According to r2SCAN meta-GGA, trigonal Rh<sub>2</sub>Ag (01-12) (P-3m1, trigonal) has a work function Φ of 4.59 eV.
According to r2SCAN meta-GGA, trigonal YAl<sub>2</sub>Ge<sub>2</sub> (0001) (P-3m1, trigonal) has a work function Φ of 4.13 eV.
At the r2SCAN+rVV10 level, tetragonal V<sub>5</sub>Ru<sub>2</sub>Os (314) (I4/mmm, tetragonal) shows a work function Φ of 4.23 eV.
At the r2SCAN+rVV10 level, tetragonal TaW<sub>8</sub> (211) (I4/mmm, tetragonal) shows a work function Φ of 4.52 eV.
At the r2SCAN meta-GGA level, cubic Ti<sub>3</sub>Pt (211) (Pm-3n, cubic) shows a work function Φ of 3.69 eV.
According to r2SCAN meta-GGA, monoclinic TaNb<sub>2</sub>C<sub>2</sub> (131) (C2/c, monoclinic) has a work function Φ of 3.81 eV.
At the r2SCAN meta-GGA level, the (011) surface of YOsB2 (Pnma) shows a work function Φ of 2.35 eV.
According to r2SCAN meta-GGA, the (110) surface of Sr2OsTaO6 (C2/m) has a work function Φ of 3.47 eV.
At the r2SCAN meta-GGA level, orthorhombic SrNiIn<sub>4</sub> (130) (Cmcm, orthorhombic) (no spin) shows a work function Φ of 3.99 eV.
According to r2SCAN meta-GGA, cubic HoTl (211) (Pm-3m, cubic) has a work function Φ of 3.35 eV.
According to DFT (PBEsol), the (010) surface of Sc3Co2Ge3 (Cmcm) (no spin) has a work function Φ of 3.40 eV.
At the r2SCAN meta-GGA level, tetragonal Ta<sub>5</sub>Ge<sub>3</sub> (211) (I4/mcm, tetragonal) shows a work function Φ of 4.33 eV.
According to r2SCAN meta-GGA, tetragonal TiNb<sub>4</sub>Mo<sub>3</sub> (118) (P4/mmm, tetragonal) has a work function Φ of 3.74 eV.
According to r2SCAN meta-GGA, monoclinic TaMoC (201) (C2/m, monoclinic) has a work function Φ of 4.11 eV.
When IrSi (Pnma) is measured, the work function is 5.08 eV (photoemission in UHV). According to r2SCAN meta-GGA, the (010) surface of MnP-type IrSi (Pnma) has a work function Φ of 4.93 eV.
At the r2SCAN meta-GGA level, tetragonal MnCo<sub>2</sub>Ga<sub>4</sub> (112) (P4/mmm, tetragonal) shows a work function Φ of 4.62 eV.
At the r2SCAN meta-GGA level, hexagonal Gd<sub>2</sub>Ru<sub>3</sub>Al (10-11) (P6<sub>3</sub>/mmc, hexagonal) shows a work function Φ of 3.01 eV.
At the r2SCAN meta-GGA level, cubic NiIrSi (210) (F-43m, cubic) (no spin) shows a work function Φ of 5.09 eV.
According to r2SCAN meta-GGA, hexagonal Mn<sub>6</sub>Si<sub>2</sub>B (10-10) (P-62m, hexagonal) has a work function Φ of 4.14 eV.
According to r2SCAN meta-GGA, B2 MnHg (221) has a work function Φ of 4.22 eV.
According to DFT-LDA, rhombohedral Y<sub>3</sub>Pd<sub>2</sub> (10-10) (R-3, rhombohedral) has a work function Φ of 3.54 eV.
At the r2SCAN meta-GGA level, hexagonal Sc<sub>4</sub>InN<sub>3</sub> (10-10) (P6<sub>3</sub>/mmc, hexagonal) shows a work function Φ of 3.05 eV.
According to r2SCAN meta-GGA, monoclinic Ag<sub>5</sub>Al<sub>3</sub> (100) (C2/m, monoclinic) has a work function Φ of 4.26 eV.
According to r2SCAN meta-GGA, cubic IrIn (211) (Pm-3m, cubic) has a work function Φ of 4.71 eV.
According to r2SCAN+rVV10, hexagonal La<sub>3</sub>MgBi<sub>5</sub> (30-34) (P6<sub>3</sub>/mcm, hexagonal) has a work function Φ of 3.96 eV.
According to r2SCAN meta-GGA, the (111) surface of La5B2N6 (C2/m) has a work function Φ of 1.72 eV.
According to r2SCAN meta-GGA, tetragonal Fe<sub>8</sub>Al (301) (I4/mmm, tetragonal) has a work function Φ of 4.78 eV.
At the r2SCAN meta-GGA level, orthorhombic Ba<sub>2</sub>CuSn<sub>3</sub> (111) (Fmmm, orthorhombic) shows a work function Φ of 3.11 eV.
According to r2SCAN meta-GGA, orthorhombic LaIrIn<sub>2</sub> (112) (Cmcm, orthorhombic) has a work function Φ of 3.74 eV.
According to r2SCAN meta-GGA, orthorhombic Y<sub>3</sub>Ni<sub>2</sub>Ge<sub>3</sub> (010) (Cmcm, orthorhombic) (no spin) has a work function Φ of 2.91 eV.
At the r2SCAN meta-GGA level, the (130) surface of Sc4Pd2In5 (Pbam) shows a work function Φ of 4.12 eV.
According to r2SCAN meta-GGA, a (01-18) slab of ErNi3Al9 (R32, no. 155) (spin-paired calculation) has a work function Φ of 4.12 eV.